DFT results

Within SevenNet-0 (machine-learned potential), LaScIn4 (P6/mmm, no. 191) is found to have an enthalpy of formation of -0.42 eV per atom.

Within HSE06, HfZrO2 (P321, no. 150) is found to have an enthalpy of formation of -2.72 eV per atom.

Within HSE06, Ta4WMoCu2 (Amm2, no. 38) (remark: doubtful: it includes the strain energy of another functional's geometry) is found to have an enthalpy of formation of 0.03 eV per atom.

Within PET-MAD-S 1.6 (machine-learned potential), Ag2LuGaSe2Te2 (C2, no. 5) is found to have an enthalpy of formation of -0.69 eV per atom.

Mg4ZnGa (I422) was studied in PET-OMat-S (machine-learned potential), where its enthalpy of formation equals -0.08 eV per atom.

TaWSe3Te (P3m1, no. 156) was studied in r2SCAN+D3(BJ), where its enthalpy of formation equals -0.59 eV per atom.

YAgSe2 (P-3m1) was studied in r2SCAN, where its enthalpy of formation equals -1.42 eV per atom.

HfSe2I2 (C2/m, no. 12) was studied in HSE06+D3(BJ), where its enthalpy of formation equals -1.16 eV per atom.

CuHg2InSe4 (Cm, no. 8) was studied in PBEsol, where its enthalpy of formation equals -0.28 eV per atom.

LaRuGe2 (R-3m, no. 166) was studied in HSE06, where its enthalpy of formation equals -0.71 eV per atom.

Within PBEsol, Fe3MnB2 (Fmm2, no. 42) is found to have an enthalpy of formation of -0.39 eV per atom.

LaCoBN (P4/nmm, no. 129) was studied in HSE06, where its enthalpy of formation equals -0.83 eV per atom.

Within r2SCAN, CsRb3Fe2O4 (Amm2, no. 38) is found to have an enthalpy of formation of -1.27 eV per atom.

Within SCAN+rVV10, Al5P2As3 (Cm, no. 8) (remark: doubtful: it includes the strain energy of another functional's geometry) is found to have an enthalpy of formation of -0.64 eV per atom.

antiperovskite La3InO was studied in LDA, where its enthalpy of formation equals -1.56 eV per atom.

Within BEEF-vdW, SrPdSb (P63/mmc, no. 194) is found to have an enthalpy of formation of -0.89 eV per atom.

Li2CdGeBr6 (R3, no. 146) was studied in optB88-vdW, where its enthalpy of formation equals -1.35 eV per atom.

Fr2TlIn3Cl6 (Amm2) was studied in optB88-vdW (remark: doubtful: it includes the strain energy of another functional's geometry), where its enthalpy of formation equals -1.38 eV per atom.

W2IrPt (Cmmm, no. 65) was studied in r2SCAN, where its enthalpy of formation equals -0.23 eV per atom.

KTlBa2Br6 (R3, no. 146) was studied in PBEsol, where its enthalpy of formation equals -1.93 eV per atom.

Ba3ZrTi2O9 (P-3m1, no. 164) was studied in PBEsol, where its enthalpy of formation equals -3.28 eV per atom.

Within AM05, FeAu (P4/nmm) (remark: doubtful: it includes the strain energy of another functional's geometry) is found to have an enthalpy of formation of 0.11 eV per atom.

Within PET-MAD-S 1.6 (machine-learned potential), ZrPdIn5 (P4/mmm, no. 123) is found to have an enthalpy of formation of -0.36 eV per atom.

Within HSE06, NaLi2LaP2 (P-3m1, no. 164) is found to have an enthalpy of formation of -1.06 eV per atom.

CdHgTeSe (Cm) was studied in PBEsol, where its enthalpy of formation equals -0.32 eV per atom.

Nb4ZnAlC2 (P-6m2, no. 187) was studied in PBEsol, where its enthalpy of formation equals -0.50 eV per atom.

Within HSE06, Ta2ZnC (R3m, no. 160) is found to have an enthalpy of formation of -0.48 eV per atom.

Ru2PtIn (I4/mmm) was studied in PET-MAD-S 1.6 (machine-learned potential), where its enthalpy of formation equals 0.14 eV per atom.

IrRhIn2 (Pmmm, no. 47) was studied in r2SCAN+SOC, where its enthalpy of formation equals -0.32 eV per atom.

HfNi3 (Pm-3m) was studied in SOGGA, where its enthalpy of formation equals -0.53 eV per atom. Experimentally, HfNi3 (P63/mmc) has a formation enthalpy of -200 kJ/mol.

Within PET-MAD-S 1.6 (machine-learned potential), Ti5W4 (P-3m1) is found to have an enthalpy of formation of 0.01 eV per atom.

Within SOGGA, LaCuZnAl2 (I-4m2, no. 119) is found to have an enthalpy of formation of -0.34 eV per atom.